First-principles data

crystal; space group; functional; result; expt.
CdCaSrBr6; P-31c, No. 163; r²SCAN+rVV10; "V_zz at the Sr nucleus 0.20 ×10²¹ V/m²; asymmetry parameter η of the Sr EFG tensor 0.00; modulus of the strontium nuclear quadrupole coupling e²Qq/h 1.51 MHz; frequency of the uppermost Sr NQR line 0.251 MHz; V_zz at the Ca nucleus 0.27 ×10²¹ V/m²; asymmetry parameter η of the Ca EFG tensor 0.00"; -
CaAg2Bi2; Cmcm; r²SCAN+rVV10; "position of the reflectivity dip 490 nm; reflectivity at the dip 38 %"; -
MgCu2Si4O12; P-1, No. 2; DFT-r2SCAN; "hole effective mass at 2° from the a axis 8.2 mₑ; hole effective mass at 8 degrees from the crystallographic c direction 16 mₑ; effective mass of holes at 3° to the ac-plane normal 20 mₑ"; -
Ti(SO4)2·2H2O; P21/c, No. 14; r²SCAN+rVV10; "hull distance 3 meV/atom; cohesive energy of the solid 4.52 eV atom⁻¹; density 2.61 g/cm3"; -
NiZrAs; P-6m2, No. 187; DFT-r2SCAN; density of states at the Fermi level 0.65 per eV per atom; -
Ba2SiS4; P21/m; r²SCAN+rVV10; "electron effective mass m_e* at 2° from the (001) normal 0.76 mₑ; electron effective mass m_e* along the b direction 1.2 mₑ; electron effective mass in a direction tilted 2 degrees from the a axis 1.3 mₑ"; -
V3P4S12; C2, No. 5; DFT-HSE06; calculated band gap 0.83 eV; -
C5H6N2O2S; P-1, No. 2; r²SCAN+rVV10; "bulk/shear modulus ratio 2.86; speed of sound (longitudinal) 3.54 km s⁻¹; v_t 1.73 km s⁻¹; average sound velocity 1.94 km s⁻¹; θ_Debye 272 K; lower limit of lattice thermal conductivity 0.86 W/(m K)"; -
UIn2Br6; P21/c, No. 14; DFT-HSE06; calculated band gap 2.65 eV; -
Ti2Nb3Ru; P63/mmc; DFT-r2SCAN; "average Ti Bader charge 1.15 e; average Nb Bader charge -0.13 e; average Ru Bader charge -1.93 e"; -
Ba2PoI2; P-3m1, No. 164; r²SCAN+rVV10 shifted to the HSE06 gap; "n_o(589 nm) 2.24; c-axis refractive index at 589 nm 2.19"; -
AgFeBaP; P4/nmm, No. 129; DFT-r2SCAN; density of states at the Fermi level 0.36 per eV per atom; -
Ag2PtSr6N; P21/c, No. 14; DFT-r2SCAN; "Sr 4d PDOS at E_F (states/eV/Sr atom) 0.62; Pt 5d PDOS at E_F (states/eV/Pt atom) 0.066; Ag 4d PDOS at E_F (states/eV/Ag atom) 0.021; N 2p PDOS at E_F (states/eV/N atom) 0.35"; -
Mo2CrS4; C2/c, No. 15; DFT-r2SCAN; mean atomic volume 16.7 Å3/atom; Mo2CrS4 (Cc): volume = 16.10 Å³/atom (diffraction)
ZnCdTeSe; P3m1, No. 156; r²SCAN+rVV10; "DOS effective mass m_d* of the conduction band 0.10 mₑ; electron effective density of states (Nc) at 300 K 8e+17 cm⁻³; E_CB2 − E_CB1 2.19 eV; m_h* 0.75 mₑ; hole DOS mass m_dh 1.4 mₑ; VB effective density of states at 300 K 4.2e+19 cm⁻³"; -
NaBa3Sm3Si6O20; Ama2; DFT-r2SCAN; "average Na Bader charge 0.90 e; average Ba Bader charge 1.66 e; average Sm Bader charge 2.27 e; average Si Bader charge 3.31 e; average O Bader charge -1.63 e"; -